Calculated properties

At the SCAN level, Ge2IrPd2PtSi2 (space group Pm) (remark: doubtful: it includes the strain energy of another functional's geometry) shows a heat of formation of -0.62 eV atom⁻¹.

At the LDA level, ordered Sr0.5Ca0.5H2 (space group Pmc21) (remark: doubtful: it includes the strain energy of another functional's geometry) shows a heat of formation of -0.71 eV atom⁻¹.

At the PBE+D3(BJ) level, a freestanding sheet of HfS4V (space group P2/m) (1 layer) shows a heat of formation of -1.16 eV atom⁻¹.

Experimentally, SiO2 (P3221) has a formation enthalpy of -910.6 kJ/mol (298.15 K, CODATA key value). According to LAK, silicon(IV) oxide (space group P6222) (remark: doubtful: it includes the strain energy of another functional's geometry) has a heat of formation of -3.06 eV atom⁻¹.

At the revPBE level, As2Ga6P3Sb (space group C2) (remark: doubtful: it includes the strain energy of another functional's geometry) shows a heat of formation of -0.32 eV atom⁻¹.

At the r2SCAN level, ordered Mg0.25Zn0.5Cd0.25O (space group Pm) shows a heat of formation of -1.80 eV atom⁻¹.

At the MACE-MPA-0 (machine-learned potential) level, PtS4Sn (space group C2/m) (remark: doubtful: it includes the strain energy of another functional's geometry) shows a heat of formation of -0.36 eV atom⁻¹.

According to PBEsol, ordered Mg3PSb0.5As0.5 (space group C2/m) has a heat of formation of -0.40 eV atom⁻¹.

According to r2SCAN+rVV10, Bi3SbSeTe5 (space group Cm) has a heat of formation of -0.25 eV atom⁻¹.

In experiments on Ni2Ge (Pnma), the formation enthalpy is -110.1 kJ/mol. According to LDA, orthorhombic dinickel germanide (remark: doubtful: it includes the strain energy of another functional's geometry) has a heat of formation of -0.31 eV atom⁻¹.

At the PBE+D3(BJ) level, NbSnS4 (space group P2/m) shows a heat of formation of -0.75 eV atom⁻¹.

At the PBEsol level, ordered Cu2Si0.5Ge0.5O4 (space group I-4m2) shows a heat of formation of -1.16 eV atom⁻¹.

At the PET-OMat-S (machine-learned potential) level, GeSiW (space group I4mm) shows a heat of formation of -0.10 eV atom⁻¹.

At the optB88-vdW level, ordered LaRu3Si1.5Ge0.5 (space group P-6m2) (remark: doubtful: it includes the strain energy of another functional's geometry) shows a heat of formation of -0.45 eV atom⁻¹.

At the optB88-vdW level, GeO6Sc2Ti (space group R3) shows a heat of formation of -3.18 eV atom⁻¹.

At the PBEsol level, Pb3Sn2SSe4 (space group R3m) shows a heat of formation of -0.50 eV atom⁻¹.